Computed values

Compound  Symmetry  System  experimental value  Functional  Formation energy [eV per atom]
high-temperature GeS2  -  -  formation enthalpy = -125 kJ/mol (at 298 K, by fluorine bomb calorimetry)  LAK  -0.4
BaTi5O11  No. 14  -  -  HSEsol  -3.3
A15 Mo3Ga  No. 223  -  formation enthalpy = -66.4 kJ/mol (powder, high-temperature direct synthesis calorimetry)  BEEF-vdW, with its ensemble's spread  -0.1
HoRh2  Fd-3m  on the r2SCAN structure  -  RPA  -0.8
cubic Laves phase GdRh2  -  -  formation enthalpy = -196 kJ/mol (give or take 0.017, by direct synthesis calorimetry)  GGA-PBEsol  -0.7
NaBO2  No. 167  -  formation enthalpy = -977 kJ/mol (298 K)  PET-MAD (a learned potential that was trained on r2SCAN), at its own relaxed structure and not DFT's  -2.4
Nb5Si3  I4/mcm  -  formation enthalpy = -116 kcal/mol, or -0.6288 eV/atom (298 K)  BEEF-vdW  -0.7
luberoite (Pt5Se4)  -  -  formation enthalpy = -265.4 kJ/mol (298 K)  LDA  -0.3
LaCuOSe  No. 129  -  -  GGA-PBE  -2.0
rock-salt CsH  -  -  formation enthalpy = -49.91 kJ/mol  MS2  -0.3
CsTi3Bi5  No. 191  -  -  r2SCAN+D3  -0.4
cubic perovskite RbCoF3  -  -  -  optB88-vdW  -2.4